First-principles data

Formula, Space group, experimental value, Method, Result
Pt2MoGe2Si, Pmc21, -, r2SCAN, unscreened Drude plasma energy 3.47 eV; lowest bare plasma energy over all polarisations 2.57 eV; ħω of the lowest plasmon 19.97 eV; solar absorptance αs (opaque) 52 %; fraction of daylight transmitted by a 10-nm-thick film 23 %; hyperbolic window width 0.00 eV
Zn6Ag6Ba, Immm, -, r2SCAN, unscreened Drude plasma energy 5.66 eV; lowest bare plasma energy over all polarisations 5.46 eV; ħω of the lowest plasmon 9.02 eV; plasmonic quality factor −ε1/ε2 at 633 nm 1.2; solar absorptance αs (opaque) 24 %; fraction of daylight transmitted by a 10-nm-thick film 29 %
Pd4Mg3As, R-3m, -, r2SCAN, unscreened Drude plasma energy 4.66 eV; lowest bare plasma energy over all polarisations 3.77 eV; ħω of the lowest plasmon 15.38 eV; plasmonic quality factor −ε1/ε2 at 633 nm 0.30; solar absorptance αs (opaque) 38 %; fraction of daylight transmitted by a 10-nm-thick film 34 %
PdCu4Al5, P4/mmm, -, r2SCAN, unscreened Drude plasma energy 6.28 eV; lowest bare plasma energy over all polarisations 4.91 eV; ħω of the lowest plasmon 16.73 eV; plasmonic quality factor −ε1/ε2 at 633 nm 0.43; solar absorptance αs (opaque) 28 %; fraction of daylight transmitted by a 10-nm-thick film 15 %
ordered Mg0.5Zn0.5Ag, P4/mmm, -, r2SCAN, unscreened Drude plasma energy 8.79 eV; lowest bare plasma energy over all polarisations 8.72 eV; ħω of the lowest plasmon 8.37 eV; plasmonic quality factor −ε1/ε2 at 633 nm 0.98; solar absorptance αs (opaque) 18 %; fraction of daylight transmitted by a 10-nm-thick film 26 %
Ag3ZnGaAl, P21/m, -, r2SCAN, unscreened Drude plasma energy 6.47 eV; lowest bare plasma energy over all polarisations 5.59 eV; ħω of the lowest plasmon 9.95 eV; plasmonic quality factor −ε1/ε2 at 633 nm 1.4; solar absorptance αs (opaque) 19 %; fraction of daylight transmitted by a 10-nm-thick film 20 %
VSc2C2, C2/c, -, r2SCAN, unscreened Drude plasma energy 2.56 eV; lowest bare plasma energy over all polarisations 2.21 eV; ħω of the lowest plasmon 13.79 eV; solar absorptance αs (opaque) 55 %; fraction of daylight transmitted by a 10-nm-thick film 40 %; hyperbolic window width 0.00 eV
FeCo3S4, P-43m, -, r2SCAN, unscreened Drude plasma energy 1.93 eV; ħω of the lowest plasmon 20.36 eV; solar absorptance αs (opaque) 66 %; fraction of daylight transmitted by a 10-nm-thick film 43 %; mean imaginary dielectric constant ε₂ due to interband transitions at wavelengths of 800 to 2500 nm 6.6
Ru6CaP4, P-6m2, -, r2SCAN, unscreened Drude plasma energy 3.21 eV; lowest bare plasma energy over all polarisations 2.68 eV; ħω of the lowest plasmon 21.47 eV; solar absorptance αs (opaque) 44 %; fraction of daylight transmitted by a 10-nm-thick film 24 %; hyperbolic window width 0.00 eV
In4Ag4Ba, P42/nmc, -, r2SCAN, unscreened Drude plasma energy 4.51 eV; lowest bare plasma energy over all polarisations 3.82 eV; ħω of the lowest plasmon 9.32 eV; plasmonic quality factor −ε1/ε2 at 633 nm 0.67; solar absorptance αs (opaque) 29 %; fraction of daylight transmitted by a 10-nm-thick film 24 %
GaPt4Sc2Si, Amm2, -, r2SCAN, unscreened Drude plasma energy 3.65 eV; lowest bare plasma energy over all polarisations 2.53 eV; ħω of the lowest plasmon 13.85 eV; solar absorptance αs (opaque) 50 %; fraction of daylight transmitted by a 10-nm-thick film 23 %; hyperbolic window width 0.00 eV
AlIn5Zr6, Immm, -, r2SCAN, unscreened Drude plasma energy 4.35 eV; lowest bare plasma energy over all polarisations 3.45 eV; ħω of the lowest plasmon 14.83 eV; solar absorptance αs (opaque) 47 %; fraction of daylight transmitted by a 10-nm-thick film 29 %; hyperbolic window width 0.00 eV
cubic Laves phase PbAu2, -, "plasma energy 3.9 eV (single crystal, reflectivity)", r2SCAN, unscreened Drude plasma energy 2.75 eV; ħω of the lowest plasmon 12.06 eV; plasmonic quality factor −ε1/ε2 at 633 nm 0.22; solar absorptance αs (opaque) 34 %; fraction of daylight transmitted by a 10-nm-thick film 20 %; mean imaginary dielectric constant ε₂ due to interband transitions at wavelengths of 800 to 2500 nm 69
Rh2ZrY2, Immm, -, r2SCAN, unscreened Drude plasma energy 3.40 eV; lowest bare plasma energy over all polarisations 2.37 eV; ħω of the lowest plasmon 13.88 eV; plasmonic quality factor −ε1/ε2 at 633 nm 0.11; solar absorptance αs (opaque) 40 %; fraction of daylight transmitted by a 10-nm-thick film 24 %
CuPtRhMg3Y3, P-6, -, r2SCAN, unscreened Drude plasma energy 3.34 eV; lowest bare plasma energy over all polarisations 2.64 eV; ħω of the lowest plasmon 12.17 eV; plasmonic quality factor −ε1/ε2 at 633 nm 0.42; solar absorptance αs (opaque) 35 %; fraction of daylight transmitted by a 10-nm-thick film 28 %
GaPtCu2, P4/mmm, -, r2SCAN, unscreened Drude plasma energy 7.00 eV; lowest bare plasma energy over all polarisations 5.76 eV; ħω of the lowest plasmon 16.91 eV; plasmonic quality factor −ε1/ε2 at 633 nm 0.49; solar absorptance αs (opaque) 32 %; fraction of daylight transmitted by a 10-nm-thick film 32 %